First-principles data

- AlP, freestanding sheet: PBE+D3 average in-plane Young's modulus of the sheet 57.74 N/m
- orthorhombic InS: DFT-HSE06 theoretical minimum vertical band gap 2.320 eV; vs measured: smallest direct gap = 2.58 eV (orthorhombic, single crystal, 10 K, optical absorption)
- NiZnSn2 (space group P-3m1), (10-10) surface, 14.7 Å film: DFT (LDA) electronic density of states near the Fermi level (within about 0.2 eV) 0.418 states/eV per atom
- cubic NiH (110) (space group Fm$\bar{3}$m, No. 225), 3.9 Å film: DFT-PBEsol theoretical E$_g$ 0.00 eV
- hexagonal BN (space group P$\bar{6}$m2, No. 187), freestanding sheet, 1 layer: DFT (LDA) theoretical minimum vertical band gap 4.514 eV; vs measured: BN (hexagonal (layered), P63/mmc): smallest direct gap = 6.42 eV (film, 300 K, photocurrent excitation spectroscopy)
- Bi$_2$Te$_3$, freestanding sheet: PBE0@PBE ionization energy 6.10 eV
- PbSnO2 (space group P4/nmm), sheet, 2 layers: PBE0@PBE theoretical E$_g$ 2.49 eV
- monoclinic HfTiO$_4$ (100) (space group C2, No. 5), 7.3 Å film: DFT-PBE ionization energy 7.65 eV
- Fe3Ag (space group Pm-3m): DFT (LDA) (remark: doubtful: it includes the strain energy of another functional's geometry) formation energy per atom 0.40 eV per atom
- rhombohedral AuAgAl (11$\bar{2}$0) (space group R3m, No. 160), 5.9 Å film: RPBE (remark: doubtful: it includes the strain energy of another functional's geometry) surface energy 0.73 J/m^2
- tetragonal LiAl$_3$ (space group I4/mmm, No. 139): DFT-PBE length of lattice vector a 4.036 Å, c-axis length 8.039 Å, theoretical density 2.229 g/cc, average distance from each atom to its closest neighbor 2.848 Å, smallest interatomic separation 2.848 Å
- orthorhombic InI (001) (space group Cmcm, No. 63), 14.1 Å film: DFT-PBEsol theoretical E$_g$ 1.47 eV